Computed values

With DFT-PBEsol, we obtain for Ge2STe in R3m (-0.75% biaxial strain in the (0001) plane) a V/N of 22 Å3/atom.

Calculations on TlC₄O₂F₂ in P1̄, no. 2 with B3PW91 yield a calculated E_g^dir of 4.409 eV.

With MACE-MPA-0 (machine-learned potential), we obtain for CrGa in P2₁3, no. 198 (remark: not the ground state) a formation enthalpy of 0.1 eV/atom.

Calculations on BaAgPO4 in P-421m with DFT (LDA) yield a CBM effective mass of 0.57 m_e.

With PBEsol+DMFT, we obtain for MoPt3 in Pm-3m (-0.75% biaxial strain in the (001) plane) a largest paramagnetic-state d-shell local moment at long times of 0.752 μB, a largest instantaneous d-electron local moment of 1.956 μB and a QP mass enhancement of 1.353.

Calculations on DyCuPb in F4̄3m, no. 216 with MACE-MPA-0 (machine-learned potential) yield a VRH shear modulus G of 40.70 GPa, a Young's modulus (Voigt–Reuss–Hill average) of 102.9 GPa, a stiffness matrix element C11 of 130.2 GPa, a stiffness matrix element C12 of 43.60 GPa, a stiffness matrix element C44 of 39.06 GPa and a ν_VRH of 0.263.

With DFT-HSE06, we obtain for Cu₂SiS₂Se in Imm2, no. 44 (remark: doubtful: it includes the strain energy of another functional's geometry) a formation enthalpy of -0.5 eV/atom.

With MS0, we obtain for ScTi₂FeO₆ in R3, no. 146 a maximum local spin moment of 3.633 μB.

Calculations on Ca₅Pb₄Al in P4/mmm, no. 123 (external pressure of 2 GPa) with DFT-HSE06 yield an electronic density of states near the Fermi level (within about 0.2 eV) of 0.309 states/eV per atom.

With DFT-PBEsol, we obtain for CrFeSi₂ in Fm3̄m, no. 225 an electronic density of states near the Fermi level (within about 0.2 eV) of 1.155 states/eV per atom, an average Fermi velocity of 2.391 10⁵ m/s, a near-E_F spin polarization of -53.48 %, a stiffness matrix element C11 of 270.0 GPa, a stiffness matrix element C12 of 183.9 GPa and a stiffness matrix element C44 of 60.31 GPa.

With DFT-r2SCAN, we obtain for CoCu in Pmma (at 20 GPa) a B_0 of 272 GPa.

With rev-vdW-DF2, we obtain for Br (bromine) in P2₁/c, no. 14 a calculated E_g^dir of 1.129 eV.

Calculations on Pt₇Cu in Fm3̄m, no. 225 (external pressure of 2.5 GPa) with GFN1-xTB (tight binding) yield a V/N of 17 Å3/atom. As measured, Pt7Cu (Fm-3m) at ambient pressure has a volume of 14.77 Å³/atom (diffraction).

Calculations on Tl3SeO3F3 in R3 (on the lattice of Tl3TeO3F3) with DFT-r2SCAN yield a mean nearest-neighbour distance of 2.129 Å and a ⟨d_NN⟩ (Se site, 6-fold coordination) of 1.837 Å.

Calculations on W₂Co₃Ni₃ in R32, no. 155 with MACE-MPA-0 (machine-learned potential) yield a stiffness matrix element C44 of 98.21 GPa, a ν_VRH of 0.369, a longitudinal wave velocity of the polycrystalline aggregate of 5.514 km/s, a shear sound speed (polycrystalline) of 2.512 km/s and a Debye characteristic temperature from elastic data of 367.7 K.

Calculations on AgLaO₂ in R3̄m, no. 166 with SevenNet-0 (machine-learned potential) yield a formation enthalpy of -2.2 eV/atom.

Calculations on Ba₂InGaO₅ in Cm, no. 8 ((001) biaxial strain, ε = +0.5%) with DFT (LDA) yield a calculated band gap of 1.7 eV.

Calculations on Ni₆PtGe₄ in P3m1, no. 156 (sheared by +3% between the [112̄0] and [0001] axes) with SCAN+rVV10 yield an electronic density of states near the Fermi level (within about 0.4 eV) of 0.573 states/eV per atom.

With M06-SX, we obtain for Cs₂UI₆ in P3̄m1, no. 164 a maximum local spin moment of 2.112 μB.

With DD-RSH-CAM, we obtain for zinc-blende CdS in F-43m a calculated band gap of 2.6 eV. Measurements on it find a band gap of 2.5 eV (cubic, 298 K).

Calculations on bismuthinite (bismuth(III) sulfide) with r2SCAN+D3(BJ) yield a CBM effective mass of 0.49 m_e. Measurements on Bi2S3 (Pnma) find an electron mass of 0.76 m_e (polycrystal, 3.4e+19 carriers per cm³, 295 K).

Calculations on In₃AlNP₃ in Amm2, no. 38 with DFT-r2SCAN yield a VRH shear modulus G of 34.92 GPa, a Young's modulus (Voigt–Reuss–Hill average) of 91.48 GPa, a ν_VRH of 0.310, a theoretical Vickers hardness (H_v, empirical model) of 5.273 GPa, a longitudinal wave velocity of the polycrystalline aggregate of 5.222 km/s and a shear sound speed (polycrystalline) of 2.741 km/s.

Calculations on BSe (boron monoselenide) in R3̄m, no. 166 with r2SCAN+D4 yield a CBM effective mass of 0.34 m_e.

With MACE-MPA-0 (machine-learned potential), we obtain for MgCd₂HgS₄ in I4̄2m, no. 121 (under uniaxial strain of +0.8% in the [100] direction) a strain-induced change in total energy of 0.110 meV/atom and a uniaxial stress (tension positive) of 0.175 GPa.